Calculated properties

Formula; Symmetry; Case; Method; Cell volume per atom [Å3/atom]; lab value
α-GeTe; R3m, No. 160; (0001) biaxial strain, ε = +1%; PBEsol; 26.3; unstrained GeTe (Fm-3m): volume = 27.27 Å³/atom (diffraction)
Fe1 Li1 O8 S2; C2/m, No. 12; -; PET-OMat-S (machine-learned potential); 12.2; -